Computed values

formula & space group & case & method & remark & result & experiment \\
\hline
rhombohedral ZnMoN$_2$ & No. 160 & - & r2SCAN meta-GGA & - & density 8.00 g/cm³; energy above competing phases 23 meV/atom; cohesive energy 4.57 eV/atom & - \\
Bi3ScS6 & Ia-3 & - & HSE06 hybrid DFT & - & calculated band gap 2.51 eV & - \\
monoclinic Ca$_5$Bi$_2$I$_4$ & No. 10 & hydrogen in an interstitial position & the study of a defect (r2SCAN+rVV10, against HSE06's band edges) & - & defect's formation energy in mid-gap, under the growth that favours it 0.47 eV; formation energy of interstitial H⁺ at the valence-band top 1.06 eV & - \\
hexagonal VNi$_3$ & No. 194 & - & r2SCAN meta-GGA & - & volume 10.9 Å³ per atom & VNi3 (I4/mmm): volume = 11.14 Å³/atom (diffraction) \\
Be2SnSiAs4 & C2 & - & r2SCAN+rVV10 & - & net moment 0.00 μB per atom & - \\
tetragonal Fe$_4$BAs$_2$ & No. 140 & - & r2SCAN, with faces that a learned potential relaxed and DFT didn't & - & formation energy of a 5 nm particle, from slabs that a learned potential relaxed and DFT didn't 0.035 eV per atom & - \\
rhombohedral Ba$_2$BiNbO$_6$ & No. 148 & - & HSE06 hybrid DFT & - & net moment 0.00 μB per atom & - \\
monoclinic MnFe$_3$As$_8$ & No. 10 & - & r2SCAN meta-GGA & - & bulk modulus 109 GPa & - \\
famatinite-type In$_{0.25}$Ga$_{0.75}$N & - & - & DD-r2SCANH with spin-orbit coupling & - & excess of the least direct gap over the band gap by DD-r2SCANH 0.00 eV & - \\
orthorhombic AsON & No. 31 & - & r2SCAN+rVV10 & - & bulk modulus 92 GPa & - \\
Pb4TeBr6 & Imm2 & - & r2SCAN+rVV10 & - & energy of formation -0.92 eV per atom & - \\
monoclinic ordered Cs$_{0.5}$Rb$_{0.5}$GaS$_2$ & No. 15 & - & r2SCAN meta-GGA & - & density 3.65 g/cm³; cohesive energy 3.62 eV/atom & - \\
chalcopyrite CdSiAs$_2$ & No. 122 & - & an optimally tuned hybrid with spin-orbit coupling & - & calculated band gap 1.41 eV & band gap = 1.55 eV (chalcopyrite, at Γ) \\
tetragonal Ti$_2$CuGa$_5$ & No. 123 & - & r2SCAN meta-GGA & - & energy of formation -0.41 eV per atom & - \\
trigonal Co$_{15}$Pt$_5$Cu$_7$Ge & No. 164 & - & r2SCAN meta-GGA & - & bulk modulus 198 GPa & - \\
trigonal Cs$_2$O & No. 164 & - & optB86b-vdW & - & energy of formation -1.19 eV per atom & Cs2O (R-3m): formation enthalpy = -345.9 kJ/mol (298 K, thermochemical tables) \\
orthorhombic Zr$_8$C$_5$O$_4$ & No. 71 & - & r2SCAN meta-GGA & - & calculated band gap 0.00 eV & - \\
MgAl2CS2 & P-3m1 & - & DD-RSH-CAM & - & calculated band gap 1.39 eV & - \\
triclinic Cu$_{15}$Al$_{16}$RhTe$_{16}$S$_{16}$ & No. 1 & - & B3LYP & the magnetic order is undecided & net moment 0.03 μB per atom & - \\
Fe7Ga3 & C2/m & (310) surface & r2SCAN meta-GGA & - & work function 4.46 eV & - \\
monoclinic In$_2$Ga$_4$SeS$_5$ & No. 9 & - & the study of doping limits (r2SCAN+rVV10, against HSE06's band edges) & - & p-type doping limit above the valence-band top -0.17 eV; n-type doping limit below the conduction-band bottom -0.06 eV; higher doping limit -0.06 eV & - \\
tetragonal NaAlSe$_2$ & No. 140 & - & HSE06 hybrid DFT & - & calculated least direct gap 3.61 eV; calculated band gap with spin-orbit coupling 3.29 eV & - \\
triclinic La$_6$RuI$_{10}$ & No. 2 & (001) surface plane & r2SCAN meta-GGA & on (001), next to La & barrier to splitting gaseous H2 in r2SCAN 0.44 eV & - \\
orthorhombic YPd$_4$AgHg & No. 65 & - & r2SCAN meta-GGA & - & shear modulus 45 GPa; Young's modulus 122 GPa & - \\